DFT results

Calculations on VNi2Ag (P4/mmm) with MACE-MPA-0 (machine-learned potential) yield a volume of 13.3 Å^3/atom. Calculations on Te2Se (R3m) (+1.2% biaxial strain in the (0001) plane) with r²SCAN+D3(BJ) yield a lattice constant a of 4.112 angstrom, a lattice parameter c of 19.20 angstrom, a crystal density of 5.922 g/cm^3, an average distance from each atom to its closest neighbor of 2.905 angstrom, a shortest Te–neighbor distance in the first coordination shell of 2.851 angstrom and a distance from Te to its farthest first-shell neighbor of 3.011 angstrom. With GGA-PBEsol, we obtain for Fe2Ni3Au (P4/mmm) (remark: without LO-TO splitting) a maximum zone-center phonon frequency (no LO-TO splitting) of 289 cm-1. Calculations on ZnCdH2O2F2 (Pm) with GGA-PBEsol yield a bulk elastic modulus of 98 GPa. Calculations on Ni2In3 (P-3m1) with GGA-PBEsol yield a density of electronic states g(E) within roughly 0.2 eV on either side of the Fermi level of 0.333 states/eV per atom, a directionally averaged bare plasma frequency of 5.203 eV, an intraband plasma energy for polarisation parallel to the basal plane of 5.563 eV, a Drude plasma energy ħω_p along the c axis of 4.395 eV, a directionally averaged resistivity–mean free path product of 13.97 10⁻¹⁶ Ω m² and a resistivity–mean free path product in the basal plane of 12.44 10⁻¹⁶ Ω m². With GGA-PBEsol, we obtain for Mg3HgO4 (P-43m) (remark: doubtful) an average ε∞ of 4.407 and a directionally averaged long-wavelength refractive index of 2.099. With GGA-PBEsol, we obtain for Ti3VW2Rh3Ga3 (Imm2) (remark: not the ground state) a volume of 14.4 Å^3/atom. Calculations on Ti2WMoS2Se6 (Pmm2) with rVV10 yield a density of electronic states g(E) within roughly 0.4 eV on either side of the Fermi level of 0.582 states/eV per atom, a VRH shear modulus G of 22.13 GPa, a Young's modulus E in the Hill approximation of 57.40 GPa, a highest zone-center phonon frequency of the computed cell of 362.0 cm-1, a mixing enthalpy with respect to Pmm2 W3MoS2Se6 and Pmm2 Ti3MoS2Se6 of 33.58 meV per atom and a VRH Poisson's ratio of 0.297. With r2SCAN meta-GGA, we obtain for Cs2RbKI4 (Cmmm) a mean nearest-neighbour (NN) distance of cesium for a coordination number of 6 of 3.780 angstrom. With HSE03, we obtain for HfAu4Ga (Cmmm) a theoretical energy band gap of 0.00 eV. Calculations on VMnAl2 (F-43m) with HSE06 hybrid DFT yield a lowest zone-centre optic mode frequency (negative when imaginary) of 178.6 cm-1. Calculations on PdNiSn2 (P4/mmm) with GGA-PBEsol yield a volume of 16.9 Å^3/atom. Calculations on Sn3Zn3Te5Se (Cm) with HSE06 hybrid DFT (remark: doubtful: it includes the strain energy of another functional's geometry) yield a formation energy from the elements of -0.36 eV per atom. Calculations on Ba2SrIn4O9 (R32) with MGGAC (remark: doubtful) yield a hole conductivity effective mass (directional harmonic mean) of 1.871 mₑ. Calculations on Ni2CuAl (Pmmm) with r2SCAN meta-GGA yield a formation energy from the elements of -0.35 eV per atom. When Ni2CuAl (alloy, Pm-3m) is measured, the formation enthalpy is -155.6 kJ/mol (high-temperature direct reaction calorimetry). Calculations on Nb2CdCl6 (C2/m) with r²SCAN+D3(BJ) yield a lattice constant a of 14.02 angstrom, a b-axis lattice constant of 3.394 angstrom, a lattice parameter c of 8.554 angstrom, a crystal density of 4.360 g/cm^3, an average distance from each atom to its closest neighbor of 2.536 angstrom and a β (conventional cell) of 107.0 °. With GGA-PBEsol, we obtain for B2 rhodium aluminide (Pm-3m) (-2% (110) biaxial strain) a volume of 12.8 Å^3/atom. Calculations on K2LiYI6 (Fm-3m) with DSH yield a theoretical direct gap Eg,dir of 5.341 eV. Calculations on Ru3Ti2Al (P-3m1) with PET-OMAD-S (machine-learned potential) yield a volume of 13.7 Å^3/atom. Calculations on L21 CrCo2In with PBEsol+SOC yield a net spin moment of 0.79 μ_B/atom. As measured, it has a saturation moment per atom of 0.295 μB (at 4.2 or 5 K). Calculations on ZnGaAlSeTe3 (P1) with SevenNet-l3i5 (machine-learned potential) (remark: without LO-TO splitting) yield a maximum zone-center phonon frequency (no LO-TO splitting) of 323 cm-1. Calculations on LaPdGe2Si (I4mm) with GGA-PBEsol yield a volume of 19.1 Å^3/atom. Calculations on Zn5AuCu2 (I4/mmm) (at the lattice parameters of Pd5AuCu2) with r²SCAN+SOC yield a theoretical energy band gap of 0.00 eV. Calculations on Al6PAs5 (C222) (-0.75% biaxial strain in the (001) plane) with PBEsol+D3 yield a theoretical direct gap Eg,dir of 1.335 eV.